Calculated properties

Within r2SCAN+U, LuV2O6 [P-1] is found to have a modulus of rigidity of 68 GPa and a Young's modulus E of 168 GPa.

Within r2SCAN+rVV10, HgCd3Se4(100) [Pmn2_1] is found to have a surface energy γ of 0.39 J m⁻².

Within r2SCAN meta-GGA, Co3Be5 [Im-3m] is found to have a compression modulus of 196 GPa.

Co3Al2B2 [Cmmm] was studied in DFT (PBEsol), where its crystallographic density Dx equals 6.27 g/cc, its energy above the convex hull of competing phases equals 39 meV per atom and its DOS at the Fermi level equals 0.62 per eV per atom.

Experimentally, MgTi2O5 (Cmcm) has a Young's modulus of 250 GPa (298 K). MgTi2O5 (magnesium dititanate) [C2/c] was studied in r2SCAN+U, where its modulus of rigidity equals 90 GPa and its Young's modulus E equals 230 GPa.

Mg2Ti3O8 [P63mc] was studied in DD-RSH-CAM, where its computed bandgap energy equals 5.76 eV.

SrMg8Al4 [I4/mmm] was studied in r2SCAN meta-GGA, where its compression modulus equals 47 GPa.

Within the study of a defect (r2SCAN+rVV10, along one configuration coordinate), the Ga_C defect in MgC20N2F28 [P-1] is found to have a full width at half-maximum (FWHM) of the defect-related PL band at 300 K of 0.53 eV and a HR factor of the defect of 3.6.

Within HSE06 with spin-orbit coupling where it matters, at 300 K, ZnAl2Te4 (zinc aluminum telluride) [I-4] (carriers: electrons) is found to have a HSE06 electron DOS mass of 0.66 mₑ.

Within r2SCAN+rVV10, In2SiTe6 [C2/c] is found to have a formation energy per atom of -0.16 eV per atom.

Hg2BeTe3 [Cmc2_1] was studied in a search for surface states (r2SCAN), where its computed extension of empty surface states into the gap from the conduction band edge equals 0.00 eV, its computed extent of occupied surface states into the band gap equals 0.00 eV and its computed total in-gap energy width of surface states equals 0.00 eV.

Li on Ga's site in zinc-blende GaAs [F-43m] was studied in a hydrogen-like model (on r2SCAN's band mass) (remark: a hydrogen-like estimate), where its acceptor level above the VBM equals 0.03 eV and its deepest defect level measured from the nearest band edge equals 0.12 eV.

Tb3Co2Ge4(100) [C2/m] was studied in r2SCAN meta-GGA, where its work function Φ equals 2.94 eV.

Ag16Mg7CdGe8O32 [I-4] was studied in r2SCAN meta-GGA, where its formation energy per atom equals -1.43 eV per atom.

Zr2AlB6 [P6/mmm] was studied in r2SCAN meta-GGA, where its cell volume per atom equals 9.7 A^3/atom.

Hf5Ge3N [P6_3/mcm] (without spin polarization) was studied in r2SCAN meta-GGA, where its cell volume per atom equals 16.7 A^3/atom.

Within r2SCAN meta-GGA, Bi16AuSc15S48 [R3] is found to have a modulus of rigidity of 25 GPa and a Young's modulus E of 67 GPa.

TaSe2 [P-6m2] was studied in r2SCAN+rVV10 (remark: the magnetic order is undecided), where its maximum local magnetic moment equals 0.40 μ_B and its Fermi-level spin polarization magnitude equals 38 %.

The (012) surface plane of CaNb2O6 (calcium metaniobate) [P2_1/c] was studied in r2SCAN meta-GGA, where its VBM depth below vacuum equals 6.42 eV.

CsCl-type caesium fluoride(221) was studied in r2SCAN meta-GGA (remark: perhaps lowered by a distortion), where its surface energy γ equals 0.23 J m⁻².

Within r2SCAN meta-GGA, Y2NpRu3 [P4/mmm] is found to have a cell volume per atom of 19.5 A^3/atom.

La2Ni4CuGe3 [P4mm] was studied in r2SCAN meta-GGA, where its compression modulus equals 109 GPa.

Sc5MgCo4 [P4/mmm] was studied in r2SCAN meta-GGA, where its energy cost of the most favourable interchange of two atoms of different species equals 1.23 eV.

As measured, HoMnO3 (P63cm) has an optical gap of 1.35 eV (powder, absorption edge). Within r2SCAN+U, orthorhombic holmium manganite (remark: 4f levels left out) is found to have a computed smallest direct band-gap energy Eg,dir of 0.54 eV.

Within r2SCAN+rVV10, ThNbGe2(103) [Pnma] is found to have a work function Φ of 3.95 eV.

Sr2CuSi(0001) [R3m] (sites: 1) was studied in RPA, on RPBE's structures, where its F adsorption energy (RPA) equals -3.12 eV.

Zr3AuN [Cmcm] was studied in r2SCAN meta-GGA, where its cell volume per atom equals 17.6 A^3/atom.

The V_Ir (q = 0) defect in Ni5Ir3 [Cmmm] was studied in r2SCAN meta-GGA, where its vacancy-induced change in total magnetic moment equals 6.83 μ_B.

Ag3Ni3TeO8 [C2/m] was studied in r2SCAN meta-GGA, where its modulus of rigidity equals 28 GPa and its Young's modulus E equals 78 GPa.

Sr4BiRuV6O22 [P1] was studied in r2SCAN meta-GGA, where its crystallographic density Dx equals 4.67 g/cc, its energy above the convex hull of competing phases equals 18 meV per atom and its E_coh equals 5.78 eV per atom.

Within r2SCANh, YHf5N4 [C2/m] is found to have a formation energy per atom of -1.51 eV per atom.

Sc23MoSe24S24 [P1] was studied in HSE06 hybrid DFT, where its computed bandgap energy equals 1.77 eV.